Simulation summary

Br<sub>3</sub>CrTeV (space group No. 46); r²SCAN+U+rVV10; average volume per atom 26.3 Å³/atom
CrF<sub>6</sub>Li<sub>2</sub> (space group No. 136); r²SCAN+rVV10; average volume per atom 10.0 Å³/atom; vs lab value: CrF6Li2 (P21/c): volume 10.38 Å³/atom (diffraction)
CuLaS<sub>2</sub> (space group No. 205); DFT (r2SCAN); average volume per atom 23.3 Å³/atom; vs lab value: CuLaS2 (P21/c): volume 20.70 Å³/atom (diffraction)
FeNaO<sub>8</sub>Ti<sub>3</sub> (space group No. 8); r²SCAN+U; average volume per atom 11.2 Å³/atom
NbO<sub>5</sub>P (space group No. 129); r²SCAN+rVV10; average volume per atom 12.0 Å³/atom; vs lab value: NbO5P (P4/n): volume 11.97 Å³/atom (298 K, diffraction)
La<sub>2</sub>MoO<sub>6</sub> (space group No. 68); DFT (PBE); average volume per atom 15.3 Å³/atom; vs lab value: La2MoO6 (I-42m): volume 14.85 Å³/atom (diffraction)
MnOPb<sub>8</sub> (space group No. 8); DFT (r2SCAN); average volume per atom 27.3 Å³/atom
H<sub>6</sub>LuNi<sub>2</sub>Zr (space group No. 38); DFT (r2SCAN); average volume per atom 8.2 Å³/atom
Li4Sr3Ti2N6 (space group C2/m); DFT (r2SCAN); average volume per atom 13.5 Å³/atom
ClO<sub>3</sub>Rb (space group No. 160); r²SCAN+rVV10; average volume per atom 16.5 Å³/atom; vs lab value: volume 17.51 Å³/atom (diffraction)
La2ZnGe (space group Amm2); DFT (r2SCAN); average volume per atom 27.4 Å³/atom
CuSe3S6 (space group C2); DFT (PBE); average volume per atom 38.0 Å³/atom
CaP<sub>4</sub>RbRh<sub>4</sub> (space group No. 123); DFT (r2SCAN); average volume per atom 18.4 Å³/atom
SnBr2F2 (space group I4/mmm); r²SCAN+rVV10; average volume per atom 25.7 Å³/atom
AgAuCl<sub>6</sub>Cs<sub>2</sub> (space group No. 123); r²SCAN+rVV10; average volume per atom 27.9 Å³/atom; vs lab value: AgAuCl6Cs2 (Fm-3m): volume 28.53 Å³/atom (diffraction)
CuScYZn (space group No. 129); DFT (PBEsol); average volume per atom 19.1 Å³/atom
CdF<sub>5</sub>Ga (space group No. 71); DFT (r2SCAN); average volume per atom 13.9 Å³/atom
LiNbS<sub>4</sub>Sr (space group No. 82); DFT (PBE); average volume per atom 25.3 Å³/atom
Ba<sub>3</sub>O<sub>6</sub>W (space group No. 87); hybrid DFT (HSE06); average volume per atom 16.8 Å³/atom
ordered Na<sub>0.5</sub>Li<sub>0.5</sub>ScO<sub>2</sub> (space group No. 51); DFT (r2SCAN); average volume per atom 10.7 Å³/atom
Ca<sub>3</sub>Mn<sub>5</sub>O<sub>12</sub> (space group No. 146); DFT (r2SCAN); average volume per atom 11.1 Å³/atom
Cl<sub>8</sub>K<sub>3</sub>Pb<sub>2</sub> (space group No. 2); r²SCAN+rVV10; average volume per atom 36.5 Å³/atom
monoclinic CeFe₁₀Al₂ (space group C2/m); DFT (r2SCAN); average volume per atom 13.7 Å³/atom
Sn<sub>3</sub>Sr (space group No. 166); DFT (r2SCAN); average volume per atom 29.7 Å³/atom
AcAl<sub>3</sub>Pd<sub>2</sub> (space group No. 63); DFT (r2SCAN); average volume per atom 19.7 Å³/atom
wurtzite CdO (space group P63mc); DFT (r2SCAN); average volume per atom 16.2 Å³/atom; vs lab value: CdO (Fm-3m): volume 12.94 Å³/atom (diffraction)
monoclinic NO<sub>2</sub>; r²SCAN+D4; average volume per atom 12.7 Å³/atom; vs lab value: volume 13.54 Å³/atom (228 K, diffraction)
KGaSe2 (space group I-42d); DFT (PBE); average volume per atom 30.2 Å³/atom
C<sub>9</sub>La (space group No. 164); DFT (r2SCAN); average volume per atom 10.6 Å³/atom
B<sub>4</sub>OsW (space group No. 59); DFT (r2SCAN); average volume per atom 9.2 Å³/atom
H<sub>9</sub>K<sub>3</sub>Mn<sub>2</sub>Os (space group No. 194); r²SCAN+rVV10; average volume per atom 14.5 Å³/atom
TaW5B2H (space group Cm), no spin; DFT (r2SCAN); average volume per atom 12.1 Å³/atom